Simulation summary

hybrid DFT (HSE06) run on Nb6RuAu (space group Pm-3) finished: calculated electronic band gap = 0.00 eV
HISS run on Hg7S3Te4 (space group Imm2) finished: calculated electronic band gap = 0.00 eV
WC run on TaNi2Al (space group Fm-3m), +0.5% biaxial strain in the (001) plane finished: calculated electronic band gap = 0.00 eV [measured: unstrained TaNi2Al (Heusler, Fm-3m): band gap 0 eV (a metal, no gap)]
HSE06+D3(BJ) run on IBr (space group P21/c) (remark: doubtful: it relaxed to a cell whose proportions differ from the given one's by over 8%) finished: calculated electronic band gap = 2.62 eV
hybrid DFT (HSE06) run on VTiGe (space group I4/mmm), +0.5% uniaxial strain along [100] finished: calculated electronic band gap = 0.00 eV
hybrid DFT (HSE06) run on Sr3GeO5 (space group P-43m), at 15 GPa finished: calculated electronic band gap = 4.17 eV
hybrid DFT (HSE06) run on Ti4CuZn (space group P4/mmm) finished: calculated electronic band gap = 0.00 eV
DFT-PBEsol run on Ga2Te5 (space group I4/m) finished: calculated electronic band gap = 0.75 eV [measured: Ga2Te5 (I4/m): smallest direct gap 1.36 eV (film, optical absorption corrected for scattering)]
HSE12 run on W2ZrS5Se (space group Cm), at 3 GPa finished: calculated electronic band gap = 0.00 eV
DFT-PBEsol run on ZnSr2O2Br2 (space group C2/m), on the lattice of Sr2ZnO2I2 finished: calculated electronic band gap = 3.34 eV
MS-PBEl run on AlInSc4 (space group Amm2) finished: calculated electronic band gap = 0.00 eV
evGW@r²SCAN run on Cd2SnO4 (space group Pbam), +0.75% uniaxial strain along [001] finished: calculated electronic band gap = 1.95 eV
hybrid DFT (HSE06) run on Ga2MgGe (space group P4/mmm) finished: calculated electronic band gap = 0.00 eV
hybrid DFT (HSE06) run on Al4GaAs2N3 (space group C2) finished: calculated electronic band gap = 1.75 eV
DFT-PBEsol run on MgLi2Br2Cl2 (space group Cmmm) finished: calculated electronic band gap = 4.93 eV
hybrid DFT (HSE06) run on Al9WNbHf (space group Fmm2) finished: calculated electronic band gap = 0.00 eV
hybrid DFT (HSE06) run on NaBr (space group P42/mnm) finished: calculated electronic band gap = 5.35 eV [measured: NaBr (rock-salt, Fm-3m): band gap 7.5 eV (approximate)]
hybrid DFT (HSE06) run on ZnNaBN2 (space group I-4m2) finished: calculated electronic band gap = 2.62 eV
hybrid DFT (HSE06) run on InB3N4 (space group Pm) finished: calculated electronic band gap = 1.44 eV
vdW-DF2 run on In2NaKSi2 (space group P4mm) finished: calculated electronic band gap = 0.00 eV
MS2 run on Na2AsH (space group I4mm) finished: calculated electronic band gap = 1.48 eV
DFT (r2SCAN) run on beta-SrSi2 finished: calculated electronic band gap = 0.00 eV [measured: SrSi2 (P4332): band gap 0.04 eV (polycrystal, electrical transport)]
hybrid DFT (HSE06) run on Zn2CdRbKSe4 (space group Cm) finished: calculated electronic band gap = 2.25 eV
vdW-DF-cx run on BaSb2Bi (space group C2/m) finished: calculated electronic band gap = 0.00 eV